With r2SCAN meta-GGA, we obtain for ZnNb6S8 [P-3] a B0 of 94 GPa.
With r2SCAN meta-GGA, we obtain for C3GeZr4 [P6_3/mmc] a B0 of 183 GPa.
With r2SCAN meta-GGA, we obtain for NiRu2Y3 [P4/mmm] a B0 of 108 GPa.
With r2SCAN meta-GGA, we obtain for CaFeP2Ru [I-4m2] a B0 of 97 GPa.
Calculations on AsBaSn [P4/nmm] with r²SCAN+rVV10 yield a B0 of 37 GPa.
With r²SCAN+U, we obtain for Na-ordered P2-Co2NaO4 [Pmmn] a B0 of 100 GPa.
As measured, Zn3V2O8 (orthorhombic ambient phase, Cmce) has a bulk modulus of 120 GPa (300 K, high-pressure synchrotron powder XRD). Calculations on Zn3V2O8 [C2/c] with r2SCAN meta-GGA yield a B0 of 92 GPa.
With r2SCAN meta-GGA, we obtain for Sc5Sn2As [I4/mcm] a B0 of 73 GPa.
With r2SCAN meta-GGA, we obtain for GeRhSc [P-62m] a B0 of 154 GPa.
Calculations on Ca3In3Zn8 [Immm] with r2SCAN meta-GGA yield a B0 of 58 GPa.
With r2SCAN meta-GGA, we obtain for Sr5MgZn4 [P4/mmm] a B0 of 26 GPa.
In experiments on GeO3Sr (Pm-3m), the bulk modulus is 203 GPa (powder, synchrotron X-ray diffraction at 22-55 GPa). With r2SCAN meta-GGA, we obtain for GeO3Sr [P2_1/c] a B0 of 66 GPa.
Calculations on Ca2O6TaY [Pc] with r2SCAN meta-GGA yield a B0 of 130 GPa.
Calculations on Cs2RuO4 [Pnma] with r2SCAN meta-GGA yield a B0 of 23 GPa.
Calculations on Sc2NbZn6 [P6/mmm] with r2SCAN meta-GGA yield a B0 of 105 GPa.
With r2SCAN meta-GGA, we obtain for YAGG (Al2Ga3O12Y3) a B0 of 180 GPa.
With r2SCAN meta-GGA, we obtain for CuGe4Pd3Y2 [P-4m2] a B0 of 121 GPa.
Calculations on Cu2SeTe2Zr [C2/m] with r2SCAN meta-GGA yield a B0 of 46 GPa.
Calculations on SrCr4Se8 [R-3m] with r²SCAN+rVV10 yield a B0 of 39 GPa.
With r²SCAN+rVV10, we obtain for Cu2HgS2SnTe2 [Fmm2] a B0 of 60 GPa.
With r2SCAN meta-GGA, we obtain for CScSi2Y3 [Immm] a B0 of 87 GPa.
With r²SCAN+U, we obtain for F6Li2Mn [P-3m1] a B0 of 55 GPa.
Calculations on Bi9CaLa2 [P4/mmm] with r²SCAN+rVV10 yield a B0 of 56 GPa.
Calculations on GdAgSi [P-62m] with r2SCAN meta-GGA yield a B0 of 91 GPa.